DFT results

Q: What does HISS give for neutral vanadium on the Ag site in trigonal KAg2FeV2O8 [P-3] (supercell of 42 atoms) (remark: not the ground state; doubtful)?
A: The calculated widest gap near the Fermi level is 2.052 eV.

Q: What does hybrid DFT (HSE06) give for O substituting for F in Rb2OsF2Br4 [C2/m] (1 in 8)?
A: The calculated widest gap near the Fermi level is 1.868 eV, the calculated gap between filled and empty levels is 1.868 eV, the net spin moment of the cell is 7 μB and the largest spin moment on one atom is 1.180 μB.

Task: estimate the evGW0@r2SCAN result for a neutral Se-site vacancy (V_Se) (site 2 of 3) in monoclinic barium triselenide [Pc] (supercell of 32 atoms).
Answer: calculated widest gap near the Fermi level 1.847 eV and calculated gap between filled and empty levels 1.847 eV
Experiment gives undoped BaSe3 (P-421m) a band gap of 1.6 eV (powder, optical absorption edge).

Task: estimate the evGW0@r2SCAN result for monoclinic PbCO2Cl [C2/m].
Answer: calculated widest gap near the Fermi level 5.469 eV and calculated gap between filled and empty levels 5.469 eV

Task: estimate the PBEsol+D3 result for monoclinic ordered CdS0.375Se0.375Te0.25 [Pm].
Answer: calculated widest gap near the Fermi level 0.441 eV and calculated gap between filled and empty levels 0.441 eV

Task: estimate the hybrid DFT (HSE06) result for I-site Te (Te_I) (site 2 of 5) in triclinic Y6NiI10 (yttrium nickel iodide) [P-1] (doped with 5% tellurium).
Answer: calculated widest gap near the Fermi level 0.554 eV, calculated gap between filled and empty levels 0.554 eV, net spin moment of the cell 1 μB and largest spin moment on one atom 0.182 μB

Q: What does GW (G₀W₀@HSE06) give for Cd-site Ag (Ag_Cd) in monoclinic H2CdO2 (on 1 of 6 sublattice sites) (remark: doubtful)?
A: The calculated widest gap near the Fermi level is 3.374 eV.
In the lab, H2CdO2 (P-3m1) shows a band gap of 4.45 eV (nanostructure, 40 nm, optical absorption).

Task: estimate the r2SCAN+D3(BJ) result for O-site F (F_O) (6-fold site) in monoclinic Li3BiO4 (lithium bismuth oxide) [P2/c] (doped with 4.17% fluorine).
Answer: calculated widest gap near the Fermi level 1.176 eV and calculated gap between filled and empty levels 0.396 eV

Task: estimate the hybrid DFT (HSE06) result for monoclinic K2BeO2 (potassium beryllium oxide) [P21/c].
Answer: calculated widest gap near the Fermi level 4.692 eV and calculated gap between filled and empty levels 4.692 eV

Q: What does DFT (LDA) give for Ge substituting for Si (site 5 of 5) in 15R-SiC [R3m] (1 in 35)?
A: The calculated widest gap near the Fermi level is 1.929 eV and the calculated gap between filled and empty levels is 1.929 eV.
In experiments on undoped SiC (15R, R3m), the band gap is 2.9 eV (300 K).

Q: What does hybrid DFT (HSE06) give for triclinic ordered InP0.75Sb0.25 [P1]?
A: The calculated widest gap near the Fermi level is 0.492 eV and the calculated gap between filled and empty levels is 0.492 eV.

Task: estimate the DD-r2SCANH result for Mg-site Ca (Ca_Mg) in monoclinic magnesium pyrovanadate [C2/c] (on 1 of 8 sublattice sites).
Answer: calculated widest gap near the Fermi level 6.160 eV and calculated gap between filled and empty levels 6.160 eV